{"compound": "Ni4As5Se3", "space_group": "R3, No. 146", "method": "DFT (r2SCAN)", "enthalpy of formation [eV per atom]": -0.3}
{"compound": "CaFe2Si2", "space_group": "I4/mmm, No. 139", "method": "DFT (r2SCAN)", "ρ [g/cm^3]": 4.42}
{"compound": "RbCrF6", "space_group": "R-3", "method": "r2SCAN+U", "remark": "the magnetic order is undecided", "magnetic moment per atom [Bohr magnetons per atom]": 0.1}
{"compound": "NaMnGa2O5", "space_group": "C2/m, No. 12", "method": "r2SCAN+U", "calculated minimum direct energy gap [eV]": 2.68}
{"compound": "TlNbS3", "space_group": "Pnma, No. 62", "method": "r2SCAN+rVV10", "V/N [Å³/atom]": 23}
{"compound": "Na5TlO4", "space_group": "Pnc2, No. 30", "method": "DFT (r2SCAN)", "V/N [Å³/atom]": 15}
{"compound": "FeSi4P4", "space_group": "P1", "method": "r2SCAN+rVV10", "ρ [g/cm^3]": 3.41, "signed distance to the hull of all other phases (positive above) [meV/atom]": -38, "cohesive energy of the solid [eV per atom]": 4.54}
{"compound": "Na3TcCl6", "space_group": "R-3, No. 148", "method": "DFT (r2SCAN)", "V/N [Å³/atom]": 24}
{"compound": "ScCo4Pd", "space_group": "F-43m, No. 216", "method": "DFT (r2SCAN)", "max. atomic moment [Bohr magnetons]": 1.91, "μ_0M [T]": 1.00, "absolute spin polarisation at the Fermi level [%]": 75, "E(lowest non-FM order) − E(FM) [meV per magnetic atom]": 133}
{"compound": "BaCo2Zn2B", "space_group": "P4/mmm, No. 123", "method": "DFT (r2SCAN)", "enthalpy of formation [eV per atom]": 0.0}
{"compound": "Cs3Cd2F7", "space_group": "P21/m", "method": "hybrid DFT (HSE06)", "calculated band gap [eV]": 6.2}
{"compound": "rubidium metaphosphate", "space_group": "Cmc21, No. 36", "method": "DFT-PBE", "magnetic moment per atom [Bohr magnetons per atom]": 0.0}
{"compound": "Cs2Ba2BiI3", "space_group": "R-3m, No. 166", "method": "r2SCAN+rVV10", "enthalpy of formation [eV per atom]": -1.7}
{"compound": "KSc(C2O4)2·2H2O", "space_group": "P6222, No. 180", "method": "r2SCAN+rVV10", "magnetic moment per atom [Bohr magnetons per atom]": 0.0}
{"compound": "potassium tetraiodoaurate", "space_group": "P21/c, No. 14", "method": "hybrid DFT (HSE06)", "calculated band gap [eV]": 1.5}
{"compound": "wurtzite cobalt(II) oxide", "method": "r2SCAN+U", "V/N [Å³/atom]": 12, "experiment": "CoO (Fm-3m): volume 9.68 Å³/atom (diffraction)"}
{"compound": "Th2FeAl4Ge2", "space_group": "I4/mmm", "method": "DFT (r2SCAN)", "V/N [Å³/atom]": 20}
{"compound": "Sr2Mg3H10", "space_group": "C2/m, No. 12", "method": "DD-RSH-CAM with spin-orbit coupling", "calculated band gap [eV]": 4.9}
{"compound": "VReRuP", "space_group": "I-4, No. 82", "method": "DFT (r2SCAN)", "remark": "the magnetic order is undecided", "max. atomic moment [Bohr magnetons]": 0.29, "μ_0M [T]": 0.00, "absolute spin polarisation at the Fermi level [%]": 0.0, "E(lowest non-FM order) − E(FM) [meV per magnetic atom]": -2}
{"compound": "sodium gallate", "space_group": "R-3m, No. 166", "method": "DFT (r2SCAN)", "V/N [Å³/atom]": 10, "experiment": "NaGaO2 (Pna21): volume 13.12 Å³/atom (diffraction)"}
{"compound": "V2O3F", "space_group": "Pc, No. 7", "method": "PBE+U", "max. atomic moment [Bohr magnetons]": 1.47, "μ_0M [T]": 0.55, "E(lowest non-FM order) − E(FM) [meV per magnetic atom]": 6}
{"compound": "Li4SnO4", "space_group": "C2/m, No. 12", "method": "DFT (r2SCAN)", "V/N [Å³/atom]": 11}
{"compound": "CsHg2I5", "space_group": "R32", "method": "hybrid DFT (HSE06)", "calculated band gap [eV]": 2.0}
{"compound": "Y5CoB", "space_group": "P4/nmm, No. 129", "method": "DFT (r2SCAN)", "magnetic moment per atom [Bohr magnetons per atom]": 0.0}